Mg₆GeSe₈ [#225] / HSE / calculated minimum direct band gap 0.83 eV
In₅NaSe₈ [#216] / r2SCAN+rVV10 / calculated minimum direct band gap 0.18 eV
ZrInF₇ [#14] / HSE / calculated minimum direct band gap 8.18 eV
La2O3 [P42/nmc] / r²SCAN / calculated minimum direct band gap 3.71 eV; vs measured: La2O3 (C-form, Ia-3): optical gap = 5.6 eV (film, onset of strong absorption, UV absorption edge)
AlCoSr₂O₅ [#46] / HSE / calculated minimum direct band gap 2.49 eV
Cs₂Ge₂SiO₇ [#2] / HSE / calculated minimum direct band gap 4.91 eV
GaZn₂SbN₄ [#33] / HSE / calculated minimum direct band gap 1.91 eV
MgNaK₃Cl₆ [#167] / HSE / calculated minimum direct band gap 6.71 eV
V₉Te₈ [#1] / HSE / calculated minimum direct band gap 0.41 eV
Al₄B₆O₁₅ [#146] / HSE / calculated minimum direct band gap 7.62 eV
AgSb₂O₆ [#12] / HSE / calculated minimum direct band gap 1.96 eV
BeZnS₂ [#33] / HSE / calculated minimum direct band gap 4.74 eV
SrO2 [I4/mmm] / HSE / calculated minimum direct band gap 4.67 eV / calculated Eg^SOC 4.65 eV
BaCu2Se2 [Pnma] / HSE06+D3 / calculated minimum direct band gap 1.72 eV / calculated Eg^SOC 1.66 eV / crystal density 6.81 g/cc / decomposition energy (negative if stable) -51 meV atom⁻¹; vs measured: band gap = 1.8 eV (powder, 295 K, diffuse reflectance), band gap = 1.63 eV (diffuse reflectance)
Ta₅LiO₁₃ [#26], no spin / r²SCAN / calculated minimum direct band gap 3.30 eV
GaAl5O9 [C2/m] / HSE / calculated minimum direct band gap 6.16 eV
Ta₂Ba₂O₇ [#63] / HSE / calculated minimum direct band gap 4.50 eV / calculated Eg^SOC 4.44 eV / crystal density 7.61 g/cc / decomposition energy (negative if stable) 5 meV atom⁻¹
PtEr₆I₁₀ [#2] / HSE (remark: 4f levels left out) / calculated minimum direct band gap 1.36 eV / calculated Eg^SOC 1.19 eV
Th₃Ca₂Na₂N₆ [#166] / HSE / calculated minimum direct band gap 2.54 eV / calculated Eg^SOC 2.24 eV
Ge₂₀Si₃ [#223] / HSE / calculated minimum direct band gap 2.01 eV / calculated Eg^SOC 1.78 eV
AlBePTe [#160] / HSE06+D3 / calculated minimum direct band gap 3.32 eV / calculated Eg^SOC 1.93 eV / crystal density 3.93 g/cc / decomposition energy (negative if stable) 20 meV atom⁻¹
Ca₄Se₃S [#221] / r2SCAN+rVV10 / calculated minimum direct band gap 2.51 eV
TlNaCs₂F₆ [#225] / HSE / calculated minimum direct band gap 5.72 eV / calculated Eg^SOC 5.70 eV
Al₇As₅Se₃ [#26] / HSE / calculated minimum direct band gap 2.91 eV